PtCd$_2$Zn (space group P4/mmm), uniaxially strained by +2% along [001] by DFT (PBEsol) (remark: doubtful) => average Poisson strain -0.797 %
Zr4GeSb7 (space group Pm), +1.6% biaxial strain in the (001) plane, other dimensions held by r2SCAN meta-GGA (remark: doubtful: two programs disagree under PBEsol) => energy relative to the unstrained structure 8.070 meV per atom
Na2AgSbO4 (space group P-6m2) by PBE+D4 => density of states within about 0.2 eV of the Fermi energy 0.232 states/eV per atom
ordered Hf$_{0.5}$Zr$_{0.5}$O$_2$ (space group P$\bar{4}$m2) by PBE+rVV10L => mean atomic volume 11 Å3/atom
ordered CsBr$_{0.5}$Cl$_{0.5}$ (space group P4/mmm) by r²SCAN+rVV10 (remark: doubtful: it includes the strain energy of another functional's geometry) => heat of formation -2.3 eV per atom
bismuth tantalate (space group Cmmm) by DFT (PBE) => ρ$_{calc}$ 8.639 g/cc, ⟨d$_{NN}$⟩ 2.057 Å, a-axis length 7.257 Å, unit-cell parameter b 7.396 Å, length of lattice vector c 3.251 Å, average nearest-neighbor distance at the 6-coordinate Ta site 2.030 Å; vs measured: BiTaO4 (phase not stated): density 9.149 g/cm³ (from XRD lattice parameters)
PbZnS$_2$ (space group R3m) by optB88-vdW => heat of formation -0.7 eV per atom
Co₉NdGe₂ (space group I4₁/amd, no. 141) by DFT (PBE) => heat of formation -0.1 eV per atom
AgCu$_2$Bi (space group F$\bar{4}$3m) by DFT (PBEsol) (remark: without LO-TO splitting) => top zone-centre optical mode 120 cm-1
Nb$_3$WS$_4$Se$_4$, nanosheet, +2% in-plane uniaxial strain perpendicular to the shortest lattice vector by GFN1-xTB (tight binding) => density of states within about 0.2 eV of the Fermi energy 0.861 states/eV per atom, energy relative to the unstrained structure 2.184 meV per atom, uniaxial membrane stress (negative in compression) 1.021 N/m
stannite copper manganese tin selenide (space group I$\bar{4}$2m), +5.4% shear deformation between [001] and [100] by r2SCAN meta-GGA => magnetic moment per atom 0.6 μ_B/atom
B1 strontium oxide by PET-OMat-S (machine-learned potential) (remark: without LO-TO splitting) => top zone-centre optical mode 197 cm-1; vs measured: highest zone-centre phonon 224 cm⁻¹
Ti$_3$PtSi$_4$ (space group Pm), uniaxially strained by -1.5% along [001] by r2SCAN meta-GGA => density of states within about 0.2 eV of the Fermi energy 0.566 states/eV per atom, energy relative to the unstrained structure 1.041 meV per atom, uniaxial stress (+ tensile, − compressive) -1.340 GPa
Sr3ZrRuO7 (space group I4mm) by DFT (PBE) => heat of formation -2.6 eV per atom
ordered Sn$_{0.625}$Ge$_{0.125}$Si$_{0.25}$ (space group Cm) by DFT-LDA => density of states within about 0.2 eV of the Fermi energy 0.047 states/eV per atom
TaWC (space group P3m1) by RPBE => density of states within about 0.2 eV of the Fermi energy 0.340 states/eV per atom, mean carrier speed at the Fermi energy 6.499 10⁵ m/s